DFT results

Formula & Space group & Theory & Result & lab value \\
\hline
Hf$_2$TiO$_6$ & P4$_2$/mnm & HSE06 & calculated minimum direct energy gap 4.38 eV & - \\
CaMoO4 & C2/m & HSE06 & calculated minimum direct energy gap 5.67 eV; crystal density 3.28 g cm⁻³; ΔE vs. competing phases 25 meV/atom & CaMoO4 (I41/a): density 4.35 g/cm³; CaMoO4 (tetragonal scheelite, I41/a): band gap 3.79 eV (powder, UV-vis diffuse reflectance) \\
In2Ti2O7 & Fd-3m & HSE06 & calculated minimum direct energy gap 2.28 eV; crystal density 5.96 g cm⁻³; ΔE vs. competing phases 126 meV/atom & - \\
Sr$_2$CaWO$_6$ & P2$_1$/c & HSE06 & calculated minimum direct energy gap 4.75 eV; calculated SOC-corrected band gap 4.66 eV; crystal density 5.94 g cm⁻³; ΔE vs. competing phases -36 meV/atom & band gap 3.51 eV (double perovskite, powder, optical gap quoted from earlier work), band gap 3.6 eV (powder, diffuse reflectance) \\
BaZnPF & P4/nmm & HSE06 & calculated minimum direct energy gap 1.22 eV; calculated SOC-corrected band gap 1.19 eV & - \\
inverse trirutile Mn$_2$TeO$_6$ & P4$_2$/mnm & HSE06 & calculated minimum direct energy gap 2.36 eV & - \\
Y3MoO6 & R-3 & HSE06 & calculated minimum direct energy gap 3.24 eV; calculated SOC-corrected band gap 3.17 eV; crystal density 5.43 g cm⁻³; ΔE vs. competing phases 50 meV/atom & - \\
Sr2CdWO6 & P21/c & HSE06 & calculated minimum direct energy gap 4.76 eV; calculated SOC-corrected band gap 4.56 eV & - \\
Mg$_2$ZnN$_2$ & I4/mmm & HSE06 & calculated minimum direct energy gap 3.27 eV & - \\
chalcostibite copper antimony disulfide & Pnma & HSE06 & calculated minimum direct energy gap 1.68 eV; calculated SOC-corrected band gap 1.61 eV & smallest direct gap 1.45 eV (powder, diffuse reflectance), band gap 1.5 eV (approximate) \\
HgCd$_3$Te$_4$ & P$\bar{4}$3m & HSE06 & calculated minimum direct energy gap 1.12 eV & Cd0.75Hg0.25Te (alloy, F-43m): optical gap 1.03 eV (film, electrodeposited, annealed at 300 C, optical absorption) \\
Pb2Ti3O8 & Cmc21 & HSE06 & calculated minimum direct energy gap 3.83 eV & - \\
Bi2SnO5 & Pnma & HSE06 & calculated minimum direct energy gap 2.85 eV; calculated SOC-corrected band gap 2.09 eV & - \\
LiInSi2O6 & C2/c & HSE06 & calculated minimum direct energy gap 5.82 eV; calculated SOC-corrected band gap 5.68 eV; crystal density 4.02 g cm⁻³; ΔE vs. competing phases 5 meV/atom & - \\
Rb2BaNb2O7 & C2/m & HSE06 & calculated minimum direct energy gap 3.53 eV; calculated SOC-corrected band gap 3.14 eV & - \\
zirconium molybdate & P$\bar{3}$1c & HSE06 & calculated minimum direct energy gap 4.58 eV & - \\